Calculated properties

DFT-PBEsol gives LiLu4AlTe8 in F-43m an average volume per atom of 31 Å3/atom.

DFT-PBEsol gives ordered GaP0.75As0.25 in R3m a ΔEf of -0.4 eV per atom.

MACE-MPA-0 (machine-learned potential) gives ordered Zr0.75Ti0.25O2 in I-42m (+0.75% (001) biaxial strain) an average volume per atom of 12 Å3/atom.

SevenNet-0 (machine-learned potential) gives zinc metatitanate (ZnTiO3) in R-3c (remark: without LO-TO splitting) a highest Γ-point phonon frequency of 720 cm-1.

PET-MAD-S 1.6+D3(BJ) (machine-learned potential) predicts that ScInAlN3 in Cm (-3.6% (001) biaxial strain) has an average volume per atom of 11 Å3/atom.

DFT-PBEsol gives Cr2AlNbTe6 in R3 a net spin moment of 0.4 Bohr magnetons per atom.

MACE-MPA-0 (machine-learned potential) gives ScGaAl2O6 in R3 an average volume per atom of 10 Å3/atom.

CHGNet 0.3.0 (machine-learned potential) gives TaB in Fm-3m (on the lattice of TaC) (remark: without LO-TO splitting) a highest Γ-point phonon frequency of 435 cm-1.

RPBE gives ZrSe3 in P21/m (+2% uniaxial strain along [010], other dimensions held) a computed minimum direct band gap of 0.900 eV.

When YCo3 (R-3m) is measured, the volume is 14.77 Å³/atom (diffraction). PET-OMat-S (machine-learned potential) gives YCo3 in R-3m an average volume per atom of 14 Å3/atom.

Measurements on NiO (fcc, Fm-3m) find a density of 6.72 g/cm³. rVV10 predicts that nickel oxide (NiO) in P4/nmm has a ρ_calc of 5.734 g cm⁻³, a mean distance to the closest neighbouring atom of 1.921 Å, an a-axis length of 3.762 Å, a c-axis lattice parameter of 3.057 Å and an average distance from the Ni site to its 4 nearest neighbors of 1.921 Å.

DFT-PBEsol predicts that a sheet of GeSe (+2% uniaxial strain in its plane, at right angles to a shortest lattice vector) has an a-axis length of 3.911 Å, a cell parameter along the b axis of 4.132 Å, a mean distance to the closest neighbouring atom of 2.508 Å, a geometric thickness (center to center of the outermost atoms) of 2.627 Å, a shortest Se–X distance (X in the first shell) of 2.508 Å and a distance from selenium to the furthest atom in its first coordination sphere of 2.653 Å.

DFT-PBE predicts that WTiO4 in Cmmm (-0.75% biaxial strain in the (001) plane) has an average volume per atom of 11 Å3/atom.

rev-vdW-DF2 predicts that ordered PdSe1.5S0.5 in P2_1 (+1% axial strain along [010] at fixed cross-section) has a mean distance to the closest neighbouring atom of 2.362 Å, a shortest S–X distance (X in the first shell) of 2.284 Å and a distance from sulfur to the furthest atom in its first coordination sphere of 2.388 Å.

HSE03 predicts that BaGeO2S in P4/mmm (at 10 GPa) has a computed VBM–CBM gap of 0.0 eV.

DFT (LDA) gives CaSnZnO3 in P4mm a ΔEf of -1.8 eV per atom.

DFT-r2SCAN predicts that Cd3Hg3Be5ZnS12 in P31m (-4.5% (0001) biaxial strain) has an average volume per atom of 19 Å3/atom.

DFT-PBE predicts that B2 ScRu (uniaxially strained by -1.2% along [001]) (remark: without LO-TO splitting) has a highest Γ-point phonon frequency of 211 cm-1.

DFT-PBE gives NaBaTiBiO6 in F-43m (uniaxially strained by +1% along [001]) an energy relative to the unstrained structure of 0.871 meV per atom and a uniaxial stress σ (positive in tension) of 2.177 GPa.

As measured, YP (NaCl type, Fm-3m) has a formation enthalpy of -73.7 kcal/mol. DFT-PBE gives yttrium phosphide (YP) in P6_3/mmc a ΔEf of -1.5 eV per atom.

Measurements on Ag (Fm-3m) find a volume of 17.06 Å³/atom (diffraction). SCAN gives fcc silver an average volume per atom of 17 Å3/atom.

Experimentally, unstrained WO3 (P21/c) has a band gap of 2.6 eV (bulk). DFT-PBEsol gives WO3 in P4/nmm (-1% biaxial strain in the (100) plane) a computed VBM–CBM gap of 0.5 eV.

DFT-PBE predicts that ordered Ga0.75Al0.25As in Amm2 (uniaxially strained by -4.5% along [001]) has a harmonic mean of the directional hole effective masses of 0.069 mₑ, an energy relative to the unstrained structure of 10.79 meV per atom and a uniaxial stress σ (positive in tension) of -3.030 GPa.

DFT-PBEsol predicts that InGa2ScN4 in P3m1 (uniaxially strained by -1% along [0001]) has an average volume per atom of 13 Å3/atom.